[PBEsol] orthorhombic Fe2PdNi9 in Cmmm, orthorhombic: magnetic moment = 0.95 μB/atom
[PBEsol] FeCo2Ni in P4/mmm: magnetic moment = 1.55 μB/atom
[PBE+U] Na3Co2O4 in Cmcm: magnetic moment = 0.33 μB/atom
[LDA] tetragonal LaMnRuSi2 in I-4m2, tetragonal, +1.5% uniaxial strain along [100]: magnetic moment = 0.46 μB/atom
[WC+SOC] Ni in Im-3m: magnetic moment = 0.53 μB/atom [expt.: Ni (bcc, Im-3m): saturation moment per atom = 0.52 μB (film under 3.5 nm thick on GaAs(001))]
[LAK] tetragonal CrVCN in P4/mmm, tetragonal, on the lattice of CrTiCN: magnetic moment = 0.45 μB/atom
[LAK] rhombohedral Li2MnV3O8 in R-3m, rhombohedral, at 2 GPa: magnetic moment = 0.57 μB/atom
[PBE] tetragonal VWO5 in I4mm, tetragonal, on the lattice of HfWO5: magnetic moment = 0.14 μB/atom
[WC] full-Heusler Ni2MnSn: magnetic moment = 1.01 μB/atom [expt.: saturation moment per atom = 1.01 μB (Heusler, 10 K)]
[LDA] hexagonal Nb3Co3Ge2Si in P-62m, hexagonal: magnetic moment = 0.06 μB/atom
[LDA] trigonal CoNiCu in P3m1, trigonal: magnetic moment = 0.67 μB/atom
[PBE] rhombohedral FeBr3 in R-3, rhombohedral (remark: not the ground state): magnetic moment = 1.22 μB/atom
[PBE] orthorhombic Mn2AuAl in Pmmm, orthorhombic, -1.5% biaxial strain in the (001) plane: magnetic moment = 1.53 μB/atom
[PBEsol] monoclinic WMoO5 in C2/m, monoclinic, C2/m order with 86% unlike pairs: magnetic moment = 0.14 μB/atom
[LDA (VWN)+U] orthorhombic Li2CoCl4 in Cmmm, orthorhombic: magnetic moment = 0.43 μB/atom [expt.: saturation moment per atom = 0.34 μB (powder, in a saturating field, 2.5 K, SQUID magnetisation at 70 kOe)]
[r²SCAN] orthorhombic FePtPdNi in Pmmm, orthorhombic, +2% uniaxial strain along [010]: magnetic moment = 1.26 μB/atom
[PBE] Na2RuO3 in C2/m: magnetic moment = 0.33 μB/atom
[r²SCAN] cubic Mg2Co2OF6 in Fd-3m, cubic: magnetic moment = 0.00 μB/atom
[HSE06] Bi2FeAlO6 in R-3, +2% biaxial strain in the (0001) plane: magnetic moment = 0.50 μB/atom
[AM05] tetragonal Co3Pt2Cu3 in P4mm, tetragonal, -3% biaxial strain in the (001) plane: magnetic moment = 0.73 μB/atom
[WC] rhombohedral AuNi3 in R-3m, rhombohedral: magnetic moment = 0.43 μB/atom [expt.: Ni0.75Au0.25 (alloy, Fm-3m): saturation moment per atom = 0.32 μB (quenched solid solution, from saturation magnetisation extrapolated to 0 K)]
[rSCAN] trigonal MnCl2 in P-3m1, trigonal (remark: not the ground state): magnetic moment = 1.67 μB/atom
[r²SCAN] tetragonal CoNi6Cu in P4/mmm, tetragonal: magnetic moment = 0.72 μB/atom
[HSE03] rhombohedral LaBiFe2O6 in R3, rhombohedral, spins ferromagnetic: magnetic moment = 1.00 μB/atom